| crystal | symmetry | functional | remark | result | experiment |
|---|---|---|---|---|---|
| Al₁₁NiLa | C2/m | r2SCAN meta-GGA | - | lanthanum 5d density of states at the Fermi energy per eV per lanthanum atom 0.64; lanthanum 4f density of states at the Fermi energy per eV per lanthanum atom 0.19; nickel 3d density of states at the Fermi energy per eV per nickel atom 0.48; aluminum 3p density of states at the Fermi energy per eV per aluminum atom 0.25 | - |
| FrCl (francium chloride) | Fm3̄m | r2SCAN+rVV10 | - | minimum francium–chlorine bond distance d_min 3.53 angstrom | - |
| LaPdSn3 | Pmn21 | r2SCAN meta-GGA | - | real dielectric function ε_1(633 nm) -0.78; imaginary permittivity ε″ at 633 nm 30 | - |
| AgYBaS₃ | P2₁/m | r2SCAN+rVV10 | - | Pugh ratio (K/G) 1.83; P-wave velocity V_P 4.41 km/s; S-wave velocity V_S 2.48 km/s; average elastic wave velocity v_m 2.76 km/s; T_D 282 K; minimum lattice contribution to the thermal conductivity 0.61 W/m-K | - |
| CsCrF6 | R-3m | r2SCAN+U | - | VBM offset between the two spin channels 1.36 eV; opposite-spin conduction band edge above the CBM 0.87 eV | - |
| Mg9Si5 | R-3c | r2SCAN meta-GGA | - | ΔE_hull 68 meV/atom; crystal binding energy relative to isolated atoms 2.89 eV/atom; theoretical density 2.20 g cm⁻³ | - |
| C₁₀H₁₆Cl₄Se | C2/c | r2SCAN+rVV10 shifted to the HSE06 gap | - | lowest photon energy with direct absorption coefficient α_dir ≥ 1 μm⁻¹ 4.73 eV; computed E_onset − E_g 0.02 eV; lowest photon energy with direct absorption coefficient α_dir ≥ 10 μm⁻¹ 4.77 eV; direct contribution to the absorption coefficient at 589 nm 0.00 per μm; η_max of an ideal 0.5 μm thick solar cell (direct transitions only) 0.0 % | - |
| RhTaB₃ | Cmcm | r2SCAN meta-GGA | - | density of states at the Fermi level with spin-orbit coupling 0.21 per eV per atom; spin-orbit-corrected cohesive energy E_coh 6.87 eV/atom | - |
| FrP₅ | Pmc2₁ | r2SCAN+rVV10 | - | ΔE_hull 1 meV/atom; theoretical density 3.81 g cm⁻³; ΔE_f with SOC -0.307 eV/atom | - |
| Ba3LaTi4O12 | P4/mmm | r2SCAN+U | - | average partial charge on barium by Bader partitioning 1.56 e; average partial charge on lanthanum by Bader partitioning 2.18 e; average partial charge on titanium by Bader partitioning 2.29 e; average partial charge on oxygen by Bader partitioning -1.34 e | - |
| Ga₂Ir₃Ti | Cmmm | r2SCAN meta-GGA | - | minimum iridium–gallium bond distance d_min 2.62 angstrom; minimum titanium–iridium bond distance d_min 2.63 angstrom | - |
| Ti6RhAs2 | P-62m | r2SCAN meta-GGA | - | minimum titanium–rhodium bond distance d_min 2.49 angstrom; minimum titanium–arsenic bond distance d_min 2.65 angstrom | - |
| VZn2 | I4/mmm | r2SCAN meta-GGA | - | L* value 80; a* coordinate in CIELAB color space -1; b* 0.00; CIE 1976 a,b chroma 1 | - |
| CuC₄N₁₀H₁₀Cl₂ | P1̄ | r2SCAN+rVV10 | - | mean Bader basin volume V_Bader of Cu 10.7 Å3; mean Bader basin volume V_Bader of C 7.3 Å3; mean Bader basin volume V_Bader of N 12.0 Å3; mean Bader basin volume V_Bader of H 4.8 Å3; mean Bader basin volume V_Bader of Cl 29.8 Å3 | - |
| Au₆MgCa₅ | Immm | r2SCAN meta-GGA | - | formation energy per atom -0.77 eV/atom | - |
| SnInCsBr₆ | P312 | r2SCAN+rVV10 shifted to the HSE06 gap | - | n_o(589 nm) 1.97; index of refraction for c-polarized light (589 nm) 1.92 | - |
| KSr2IrH8 | P-3m1 | r2SCAN shifted to the HSE06 gap | - | n_o(589 nm) 2.02; index of refraction for c-polarized light (589 nm) 2.03 | - |
| Fe₁₁VLa | Imm2 | r2SCAN meta-GGA | - | magnetization M 1.94 μB/atom | - |
| Ga₃Rh₂Mn | P4/mmm | r2SCAN meta-GGA | - | average partial charge on manganese by Bader partitioning 0.29 e; average partial charge on rhodium by Bader partitioning -0.69 e; average partial charge on gallium by Bader partitioning 0.36 e | - |
| C₂₂H₄F₈O₂ | P1̄ | r2SCAN+rVV10 | - | average volume per atom 10.3 Å^3/atom | volume 11.08 Å³/atom (296 K, diffraction) |
| ZnRb₄Sb₂ | R3̄m | r2SCAN+rVV10 | - | number of 5p electrons per antimony atom in filled states 4.7; centre of gravity of the occupied Sb 5p states with respect to the top of the valence band -0.73 eV | - |
| MgZrAu2 | Fm-3m | r2SCAN meta-GGA | metallic, and in good metals electrons carry most of the heat | Pugh ratio (K/G) 3.55; P-wave velocity V_P 3.94 km/s; S-wave velocity V_S 1.78 km/s; average elastic wave velocity v_m 2.01 km/s; T_D 225 K; minimum lattice contribution to the thermal conductivity 0.59 W/m-K | - |
| Mo2C | P-3m1 | r2SCAN meta-GGA | - | C11 497 GPa; C12 138 GPa; C13 198 GPa; C33 495 GPa; C44 135 GPa; C14 -20.1 GPa | - |
| CdRu₂Sc₃ | P4/mmm | r2SCAN meta-GGA | - | ρ × λ (worst axis) 11.0 ×10⁻¹⁶ Ω m² | - |
| URb₂SCl₅ | I4mm | r2SCAN+U | - | average partial charge on rubidium by Bader partitioning 0.89 e; average partial charge on uranium by Bader partitioning 2.38 e; average partial charge on sulfur by Bader partitioning -0.87 e; average partial charge on chlorine by Bader partitioning -0.66 e | - |
| Sn₄AuPd₃Y₂ | P4̄m2 | r2SCAN meta-GGA | - | yttrium 4d density of states at the Fermi energy per eV per yttrium atom 0.67; palladium 4d density of states at the Fermi energy per eV per palladium atom 0.21; gold 5d density of states at the Fermi energy per eV per gold atom 0.10; tin 5s density of states at the Fermi energy per eV per tin atom 0.064; tin 5p density of states at the Fermi energy per eV per tin atom 0.35 | - |
| VRuPt2 | P4/mmm | r2SCAN meta-GGA | - | saturation magnetisation μ_0M_s 0.086 T; spin polarization at the Fermi level 26 % | - |
| SnAu₂SrGe | P4/nmm | r2SCAN meta-GGA | - | ħω_p 5.29 eV; RMS Fermi velocity 8.44 ×10⁵ m/s; product of resistivity and mean free path 15.2 ×10⁻¹⁶ Ω m²; ħω_p,min 4.93 eV; maximum plasma energy ħω_p 5.46 eV; resistivity scaling figure of merit ρλ for the best axis 13.8 ×10⁻¹⁶ Ω m² | - |
| ThCr2Si2-type Co₂SrP₂ | I4/mmm | r2SCAN meta-GGA | - | C11 205 GPa; C12 26.0 GPa; C13 67.1 GPa; C33 108 GPa; C44 46.6 GPa; C66 67.9 GPa | - |
| Sn₄Ba | I4/mmm | r2SCAN meta-GGA | - | average interband dielectric loss factor ε″ over the 800–2500 nm band 23 | - |
| AuNiSb₂ | P3̄m1 | r2SCAN meta-GGA | metallic, and in good metals electrons carry most of the heat | electronic thermal conductivity κ_e at room temperature estimated using the Wiedemann-Franz law 56 W/m-K; Pugh ratio (K/G) 3.58; P-wave velocity V_P 3.73 km/s; S-wave velocity V_S 1.68 km/s; average elastic wave velocity v_m 1.90 km/s; T_D 207 K; minimum lattice contribution to the thermal conductivity 0.53 W/m-K | - |
| SnAl₅CaBa₄ | P6̄m2 | r2SCAN meta-GGA | - | number of 5p electrons per barium atom in filled states 5.9; DOS-weighted average of E − E_F over occupied Ba 5p states -14.07 eV; number of 3p electrons per aluminum atom in filled states 2.6; DOS-weighted average of E − E_F over occupied Al 3p states -2.18 eV; number of 5s electrons per tin atom in filled states 1.7; DOS-weighted average of E − E_F over occupied Sn 5s states -6.51 eV | - |